formula  space group  functional  mean atomic volume [Å³ per atom]  expt.
Rh4 Sc1 Zn1 Zr2  R-3m  DFT (r2SCAN)  16.3  -
N4 Ti4 V1  I4/m  r2SCAN+D3(BJ)  10.0  -
MgBeSn2As4  I-4  DFT (PBEsol)  24.6  -
Mo1 Ta8 V1  Cm  MACE-MPA-0 (machine-learned potential)  17.5  -
Pt1 Sn2 Ti6  P-62m  DFT (PBEsol)  17.7  -
Hg3 Mg1 S4  P-43m  DFT (r2SCAN)  25.2  -
Rh2CuAl  Fm-3m  r2SCAN+D3(BJ)  12.8  -
Hg2 O1 S1  I-42d  MACE-MPA-0+D3(BJ) (machine-learned potential)  21.5  -
Al1 P1  P42/mnm  hybrid DFT (HSE06)  21.4  -
Au1 In2 Ni1  P-3m1  DFT (PBEsol)  19.3  -
NdH2O2Cl  P21/m  DFT (PBEsol)  12.1  volume = 12.58 Å³/atom (diffraction)
CuNb2Se6  C2/m  rVV10  22.8  -
Hg3 Rb2 S8 Sn2  P-1  r2SCAN+D3(BJ)-ATM  28.5  -
Pd3 W1  Fmmm  EAM (force field)  15.7  -
Sb3 Te1 Y4  Cmmm  DFT (PBEsol)  28.5  -
Pt1 Te2 Ti6  P-62m  DFT (PBEsol)  17.6  -
C1 Hf1 Ti2  Cmmm  DFT (PBEsol)  15.2  -
K2ICl  P4/mmm  DFT (PBEsol)  37.7  -
MgAgAs-type TiPtGe  -  SevenNet-0 (machine-learned potential)  17.9  -
Ga1 N5 Sc4  Immm  DFT (r2SCAN)  11.1  -
Ag4 Ge8 Hf1 Nb3  I4mm  PET-OMat-S (machine-learned potential)  17.4  -
Ba2SiGeN4  I-4  hybrid DFT (HSE06)  15.0  -
Ag3 As2 Cs1 Rb2  R-3m  DFT (PBEsol)  29.6  -
Ag1 Cu1  P4/nmm  EAM (force field)  14.4  -